Computed values

crystal; space group; case; method; volume [Å³/atom]; experiment
LiO (lithium peroxide); P4_2/mnm; ε_biax = -2% in the (001) plane; HSE06 hybrid DFT; 9; unstrained LiO (P63/mmc): volume = 8.47 Å³/atom (diffraction)
PbSe (lead selenide); P4/nmm; -; DFT-LDA; 26; PbSe (Fm-3m): volume = 28.45 Å³/atom (120 K, diffraction)
AgCuCdSnSeS3; P1; -; HSE06 hybrid DFT; 24; -
TaTi2Zr; Fm-3m; -; MACE-MPA-0 (machine-learned potential); 19; -
CdNY3; Pmmm; -; HSE12s; 23; -
Al3CuNbW; R3m; -; DFT (PBEsol); 14; -
AlInAsSb; R3m; -; PET-OMAD-S (machine-learned potential); 29; -
N3Cl (chlorine azide); Cmc2_1; -; HSE06+D3(BJ); 18; -
zinc blende ZnO; -; under uniaxial strain of -0.8% in the [110] direction; optB86b-vdW; 12; unstrained ZnO (P63mc): volume = 11.80 Å³/atom (diffraction)
VFeF6; R-3; -1% biaxial strain in the (0001) plane; HSE06 hybrid DFT; 13; -
Al2Ca2Se5; Ima2; -; HSE06 hybrid DFT; 25; -
MnTiF6 (manganese hexafluorotitanate); Fm-3m; under uniaxial strain of +1% in the [111] direction; MACE-MPA-0 (machine-learned potential); 16; -
Cd4HgSe2Te3; Imm2; -; r2SCAN meta-GGA; 33; -
In2SSn; I-42d; -; r2SCAN meta-GGA; 31; -
PdTa3; Pm-3n; -; HISS+SOC; 17; -
CdZn3Se2Te2; Cm; -; r2SCAN meta-GGA; 27; -